Computed values

| crystal | symmetry | case | functional | volume [Å³/atom] | experiment |
|---|---|---|---|---|---|
| Pb2O3 | Cmcm | +1% uniaxial strain along [100] | PET-MAD-S 1.6 (machine-learned potential) | 15.5 | unstrained Pb2O3 (P21/c): volume 15.28 Å³/atom (diffraction) |
| WMoS4 | P-6m2 | under 1 GPa | DFT-LDA | 16.8 | - |